Computed values

* K2TlCl3 (space group Immm), +1% biaxial strain in the (100) plane: DFT (r2SCAN) (remark: without LO-TO splitting) highest Γ-point phonon frequency 145 cm⁻¹
* monoclinic Si2TeS3 (space group C2, monoclinic): DFT (r2SCAN) directionally averaged lattice thermal conductivity κL at room temperature 8.168 W m⁻¹ K⁻¹, orientation-averaged phonon thermal conductivity at room temperature for isotopically pure material 8.392 W m⁻¹ K⁻¹
* cubic V3As (space group Pm-3n, cubic), cell parameters taken from V3P: r2SCAN+SOC (remark: doubtful: the average over energy may be far from the value at the Fermi level itself, and can even change the other way) mean density of states in a window of roughly ±0.2 eV centred on EF 0.490 states/eV per atom
* tetragonal Zr2TiC3 (space group I4/mmm, tetragonal): DFT (r2SCAN) length of lattice vector a 3.262 Å, cell length c 13.75 Å, ρ 6.045 g/cc, ⟨dNN⟩ 2.230 Å
* trigonal KLiZrF6 (space group P312, trigonal): r2SCAN+rVV10 E_f -3.68 eV atom⁻¹
* rhombohedral magnesium cyanamide (space group R-3m, rhombohedral), shear strain of +2.25% between the [11-20] and [1-100] directions: DFT-PBEsol lowest optical phonon frequency at Γ (imaginary shown as negative) 250.2 cm⁻¹, average ε∞ 3.420, direction-averaged n(0) 1.849
* orthorhombic SrO4Cl2 (space group Ccce, orthorhombic): r2SCAN+D3(BJ) cell volume per atom 15.6 A^3/atom; vs measured: volume 16.28 Å³/atom (293 K, diffraction)
* hexagonal Hf2Ti2Al3 (space group P6/mmm, hexagonal): DFT (r2SCAN) mean density of states in a window of roughly ±0.4 eV centred on EF 0.538 states/eV per atom
* monoclinic tin diselenide (space group P21, monoclinic): DFT (r2SCAN) computed direct band gap 1.385 eV; vs measured: SnSe2 (CdI2 type, P-3m1): smallest direct gap 1.62 eV (single crystal, 300 K, forbidden direct transitions, optical absorption edge)
* hexagonal Sc3NiGa3Si2 (space group P-62m, hexagonal): LAK E_f -0.65 eV atom⁻¹
* rhombohedral InCoF6 (space group R-3, rhombohedral): MACE-MPA-0 (machine-learned potential) cell volume per atom 15.3 A^3/atom
* M-type lutetium tantalate (space group C2/c, monoclinic): DD-RSH-CAM computed band gap 7.08 eV
* rhombohedral BaPt3 (space group R-3m, rhombohedral), [11-20] axis strained by -4.5%, remaining dimensions unchanged: DFT (r2SCAN) lowest optical phonon frequency at Γ (imaginary shown as negative) 36.88 cm⁻¹
* Ba2AuSi (space group R3m): DFT-PBEsol B0 15 GPa
* monoclinic Rb2LaBiS4 (space group P2/m, monoclinic): SG4 orientationally averaged effective hole mass (harmonic average) 0.693 m₀
* Pb3SiGe4 (space group Amm2): DFT (r2SCAN) cell volume per atom 29.0 A^3/atom
* tetragonal EuAg3Ga (space group I4mm, tetragonal): hybrid DFT (HSE06) (remark: doubtful: it relaxed to a cell whose proportions differ from the given one's by over 8%) computed band gap 0.00 eV
* InHHfF6 (space group P1): hybrid DFT (HSE06) computed band gap 5.31 eV
* rhombohedral AsGa3N4 (space group R3m, rhombohedral), cell parameters taken from InGa3N4: PET-OMat-S (machine-learned potential) lowest optical phonon frequency at Γ (imaginary shown as negative) 62.22 cm⁻¹
* rhombohedral Al8P7As (space group R3m, rhombohedral): r2SCAN+D4 computed direct band gap 2.624 eV
* A-type Y2O3 (space group P-3m1), +0.8% biaxial strain in the (0001) plane: DFT (LDA) average ε∞ 4.482, direction-averaged n(0) 2.117, optical birefringence (extraordinary minus ordinary) -0.037; vs measured: unstrained Y2O3 (Ia-3): electronic permittivity 3.64; unstrained Y2O3 (cubic, Ia-3): refractive index 1.93 (at 589 nm)
* trigonal BaZnOSe (space group P3m1, trigonal): DFT (LDA) conduction-band effective mass 0.18 m₀
* Ti2InGa (space group P4/mmm): LAK E_f -0.33 eV atom⁻¹
* 3R-MoSe2 (space group R3m), +2.4% biaxial strain in the (0001) plane, other dimensions held: r2SCAN+rVV10 computed direct band gap 1.323 eV; vs measured: unstrained MoSe2 (2H, P63/mmc): smallest direct gap 1.69 eV (single crystal, 77 K, A exciton series limit, E perpendicular to c, exciton absorption series)